Calculated properties

Mg7Be15In2Te24 (P1) was studied in r²SCAN, where its formation enthalpy equals -0.6 eV/atom.
Within r²SCAN, LaY35UMo5O72 (P1) is found to have a theoretical energy band gap of 2.0 eV.
Pt4Si (platinum silicide) (I41/amd) was studied in r²SCAN, where its density ρ equals 17.39 g/cm³, its E_hull (compound itself excluded from the hull) equals 13 meV atom⁻¹, its cohesive energy equals 5.93 eV/atom and its N(E_F) equals 0.40 per eV per atom.
Within r2SCAN+U, Mn3V2O8 (manganese(II) orthovanadate) (P4332) is found to have a modulus of rigidity (G) of 48 GPa and an elastic modulus of 124 GPa.
RbRa27In24OSe19 (Cm) was studied in r²SCAN, where its formation enthalpy equals -1.4 eV/atom.
Within r2SCAN+rVV10, neutral Vac_{In} in AgInTe2 (silver indium ditelluride) (I-42d) (In-rich conditions) is found to have an E_f of 2.8 eV.
Na7Cu3HgP4 (P1) was studied in DD-r2SCANH with spin-orbit coupling, where its lowest direct band-to-band transition energy minus band gap in DD-r2SCANH equals 0.17 eV.
Within r2SCAN+rVV10, TaMoTe2S2 (P-3m1) is found to have a volume per atom of 22 A^3/atom.
Within r²SCAN, RbLiO (rubidium lithium oxide) (Pnma) is found to have a density ρ of 3.56 g/cm³, an E_hull (compound itself excluded from the hull) of 0 meV atom⁻¹ and a cohesive energy of 3.24 eV/atom.
The (112) surface of Cd14SnTe16 (cadmium tin telluride) (I-42m) was studied in r2SCAN+rVV10, where its specific surface energy equals 0.4 J m-2.
Within r2SCANh, Zn8Ta7O24(NSO3) (Pm) is found to have a formation enthalpy of -2.3 eV/atom.
Sm2RuGe (samarium ruthenium germanide) (Amm2) was studied in r²SCAN, where its formation enthalpy equals -0.6 eV/atom.
Within r²SCAN, Cu2HgZn5Al2Te10 (C2) is found to have an optical dielectric constant calculated with r2SCAN of 8.61.
Tl4Sr8PdNb11O39F (P4) was studied in r2SCANh, where its formation enthalpy equals -2.8 eV/atom.
F_{i} in GaAlO3 (gallium aluminum oxide) (R3c) was studied in the study of a defect (r2SCAN, against HSE06's band edges), where its ΔE_f of the defect at midgap under optimal growth conditions for its formation equals 4.65 eV and its formation energy of interstitial F at mid-gap, referenced to elemental F equals 1.69 eV.
Within HSE06+D3, neutral Vac_{S} in ThSn2S4 (thorium tin sulfide) (P2/c) (S-rich conditions) is found to have an E_f of 2.6 eV.
K2Zn5Te6 (potassium zinc telluride) (P-4m2) was studied in r2SCAN+rVV10, where its net spin moment equals 0.0 μ_B/atom.
Within r²SCAN, neutral Vac_{Se} in Mg11As4Se5 (R-3m) (Se-rich conditions) is found to have an E_f of 4.5 eV.
Sr2La2Mg2TaSbO12 (P1) was studied in HSE06, where its formation enthalpy equals -3.0 eV/atom.
Ac4Be3O9 (I213) was studied in r²SCAN, where its volume per atom equals 14 A^3/atom.
Within r²SCAN, the (112) surface of La3Pd4Zn7 intermetallic (C2/m) is found to have a specific surface energy of 1.0 J m-2.
OsC2O2I2 (Fdd2) was studied in r2SCAN+rVV10, where its net spin moment equals 0.0 μ_B/atom.
Within r²SCAN, Th5Pd2Au intermetallic (I4/mcm) is found to have a volume per atom of 26 A^3/atom.
Within LDA, Zr30BeIn4CBi18 (P31m) is found to have a theoretical energy band gap of 0.0 eV.
Within r²SCAN, Ti3TaN4 (titanium tantalum nitride) (R-3m) is found to have a modulus of rigidity (G) of 176 GPa and an elastic modulus of 442 GPa.
Within r²SCAN, the (112) surface of TiNiCu2 intermetallic (I4/mmm) (non-spin-polarized) is found to have a work function Φ of 4.7 eV.
Cu4Mo5O17 (copper molybdenum oxide) (P-1) was studied in HSE06, where its volume per atom equals 12 A^3/atom. As measured, it has a volume of 12.15 Å³/atom (diffraction).
TlTa6S4 (thallium tantalum sulfide) (P21/c) was studied in r²SCAN, where its modulus of rigidity (G) equals 25 GPa and its elastic modulus equals 64 GPa.
GdBeAlO4 (gadolinium beryllium aluminum oxide) (Pnma) was studied in HSE06, where its theoretical E_g^dir equals 6.36 eV.
MgSnS2 (magnesium tin sulfide) (Pnma) was studied in r²SCAN, where its net spin moment equals 0.0 μ_B/atom.
Within HSE06+D3, BiTi6S13Cl (R-3) is found to have a formation enthalpy of -1.2 eV/atom.
Ru3IrTe8 (ruthenium iridium telluride) (R-3) was studied in r²SCAN, where its bulk modulus K equals 121 GPa.